Within r2SCAN+rVV10, O substituting for Cl (2-fold site) in KMnCl3 [I4/mcm] (1 in 24) (remark: doubtful) is found to have a calculated max. energy gap near EF of 1.473 eV. A P atom occupying a N lattice site (P_N) (site 7 of 8) in monoclinic In₃Sc₄YN₈ [No. 8] (1 in 16) was studied in SOGGA, where its calculated max. energy gap near EF equals 0.888 eV and its calculated gap between the highest occupied and lowest unoccupied levels equals 0.888 eV. trigonal W₂SSeTe₂ [No. 156] was studied in DFT (LDA), where its calculated max. energy gap near EF equals 0.332 eV and its calculated gap between the highest occupied and lowest unoccupied levels equals 0.332 eV. A neutral S-on-Te antisite (next to 4 Cd) in Cd3Zn2S2Te3 [Cm] (30-atom cell) was studied in DFT-HSE06, where its calculated max. energy gap near EF equals 1.042 eV and its calculated gap between the highest occupied and lowest unoccupied levels equals 1.042 eV. A neutral Sb vacancy (V_Sb) (site 3 of 3) in triclinic AlIn₄P₂Sb₃ [No. 1] (30-atom cell) was studied in DFT-HSE06, where its calculated max. energy gap near EF equals 0.381 eV and its calculated gap between the highest occupied and lowest unoccupied levels equals 0.000 eV. Ga substituting for Si in Gd2SiO5 [P21/c] (1 in 4) was studied in DFT-HSE06, where its calculated max. energy gap near EF equals 4.418 eV, its calculated gap between the highest occupied and lowest unoccupied levels equals 1.528 eV, its net spin magnetic moment per cell equals 55 μ_B and its maximum site-projected spin moment equals 6.944 μ_B. Measurements on undoped Gd2SiO5 (P21/c) find a band gap of 5.95 eV. Within r2SCANh, monoclinic Al₂In₃NP₄ [No. 8] is found to have a calculated max. energy gap near EF of 0.929 eV and a calculated gap between the highest occupied and lowest unoccupied levels of 0.929 eV. A Pt atom occupying a Sn lattice site (Pt_Sn) in rutile tin dioxide (1 in 8) was studied in DFT-HSE06, where its calculated max. energy gap near EF equals 2.706 eV and its calculated gap between the highest occupied and lowest unoccupied levels equals 2.706 eV. Measurements on undoped SnO2 (P42/mnm) find a band gap of 3.6 eV (300 K, optical). Within r2SCAN+D3(BJ)-ATM, P substituting for O (next to 5 Li and 1 Nb) in Li3NbO4 [I-43m] (1 in 16) (remark: doubtful) is found to have a calculated max. energy gap near EF of 1.226 eV. Within GW (G0W0@r2SCAN), KYRuH6 [F-43m] is found to have a calculated max. energy gap near EF of 3.631 eV and a calculated gap between the highest occupied and lowest unoccupied levels of 3.631 eV. A Mo atom occupying a Si lattice site (Mo_Si) in cubic SiN₂ [No. 205] (1 in 16) was studied in DFT-HSE06, where its calculated max. energy gap near EF equals 2.774 eV, its calculated gap between the highest occupied and lowest unoccupied levels equals 1.910 eV, its net spin magnetic moment per cell equals 2 μ_B and its maximum site-projected spin moment equals 1.270 μ_B. rhombohedral Cr₃InMg₂S₈ [No. 166] was studied in r2SCAN+rVV10 (remark: not the ground state), where its calculated max. energy gap near EF equals 1.376 eV and its calculated gap between the highest occupied and lowest unoccupied levels equals 1.376 eV.